Calculated properties

[PBEsol] BiYRbH (space group R3m, no. 160) (remark: doubtful): electron effective mass = 1.76 m_e
[PBEsol] TiZrGeSi3 (space group C2, no. 5), +3.6% uniaxial strain parallel to [001]: density of states within about 0.2 eV of the Fermi level = 0.373 states/eV per atom, energy relative to the unstrained cell = 16.36 meV/atom, uniaxial stress, positive in tension = 9.492 GPa
[EAM (force field)] Al2Cu (space group I4/mmm, no. 139): volume = 15.2 Å³/atom [expt.: Al2Cu (I4/mcm): volume 14.96 Å³/atom (diffraction)]
[MACE-MPA-0 (machine-learned potential)] HfCa6S8 (space group Fm-3m, no. 225): volume = 24.4 Å³/atom
[LDA+U] 2H-CrCuO2, spin spiral with a rotation angle of 90°: magnetic moment = 0.00 μB/atom
[r2SCAN] NbTiSb (space group Pnma, no. 62): volume = 19.2 Å³/atom
[DD-r2SCANH] Se3Te2 (space group Cc, no. 9), (001) in-plane biaxial strain of +3.6%, no out-of-plane cell relaxation: computed band gap = 1.56 eV [expt.: Te0.4Se0.6 (alloy, P3121): band gap 1.25 eV (film, transmittance and reflectance)]
[GFN1-xTB (tight binding)] Pb7STe6 (space group R-3m, no. 166), at 4 GPa: volume = 27.9 Å³/atom
[HSE06+D3] In2AlSe3 (space group P1, no. 1), +3.6% uniaxial strain parallel to [010]: longest distance from Al to its first shell of neighbours = 2.694 Å, mean transverse strain = -0.876 %
[HSE06] Au6CeSi2 (space group P4/mmm, no. 123) (remark: doubtful: the run may have ended in a false, metastable or unconverged electronic or spin state): volume = 18.3 Å³/atom
[r2SCAN] TiW2AlC2 (space group P63/mmc), +1.5% biaxial strain in the (0001) plane: volume = 12.3 Å³/atom
[PBEsol] Pd5Co (space group R32, no. 155), -3% (0001) biaxial strain: density of states within about 0.2 eV of the Fermi level = 1.226 states/eV per atom, spin polarisation near the Fermi level = -58.76 %, largest spin moment on one atom = 2.223 μB, energy relative to the unstrained cell = 32.29 meV/atom, mean in-plane stress, positive in tension = -13.21 GPa
[r2SCAN] GaIn5P5As (space group Pmm2, no. 25): computed smallest direct gap = 0.894 eV
[LDA] C26H17F2NO4 (space group P-1, no. 2) (remark: doubtful): electron effective mass = 5.40 m_e
[r2SCAN+rVV10] Sn2Ge2SeTe3 (space group Pm), +0.8% uniaxial strain along [010]: energy relative to the unstrained cell = 0.240 meV/atom, uniaxial stress, positive in tension = 0.339 GPa
[TM] CoRbO6Br (space group P312, no. 149): largest spin moment on one atom = 0.606 μB
[PBEsol] InGa4PSb4 (space group I-4): lowest optical phonon at the zone centre (negative if imaginary) = 60.54 cm⁻¹
[MACE-MPA-0 (machine-learned potential)] Pd5WTe (space group P4/mmm, no. 123): elastic constant C44 = 58.16 GPa, highest zone-centre vibration of the computed cell = 204.8 cm⁻¹, Poisson's ratio (Hill average) = 0.329, longitudinal speed of sound in a polycrystal = 4.105 km/s, transverse speed of sound in a polycrystal = 2.075 km/s, elastic Debye temperature = 267.5 K
[HSEsol] Li9NS3 (space group Pm-3m): onset of strong absorption (10 per μm) = 5.041 eV, reflectance at 589 nm = 12.39 %, refractive index at 589 nm = 2.087, extinction coefficient at 589 nm = 0.000, refractive index at 193 nm = 2.969, extinction coefficient at 193 nm = 0.720
[optB88-vdW] MnS2 (space group P63mc), -2.4% biaxial strain in the (0001) plane: density of states within about 0.2 eV of the Fermi level = 0.467 states/eV per atom, spin polarisation near the Fermi level = -15.28 %, largest spin moment on one atom = 2.691 μB [expt.: unstrained MnS2 (Pa-3): ordered moment 5 μB (for Mn, 4.2 K)]
[HSE06] BiNa2Rb (space group Pmmn, no. 59) (remark: doubtful: it includes the strain energy of another functional's geometry): formation energy = -0.44 eV/atom
[PBEsol] Bi3In2Sb (space group P-6m2, no. 187), -1.5% uniaxial strain parallel to [0001] (remark: doubtful: the k-mesh, or the interpolation on it, may be too coarse): volume = 28.8 Å³/atom
[BEEF-vdW] Mo2Se3Te (space group Cm, no. 8): computed band gap = 0.00 eV [expt.: Mo2Se3Te (alloy, P63/mmc): optical gap 1.42 eV (1 layer, photoluminescence peak)]
[PBEsol] HgSe (space group I4/mmm): volume = 23.0 Å³/atom [expt.: HgSe (F-43m): volume 28.07 Å³/atom (diffraction)]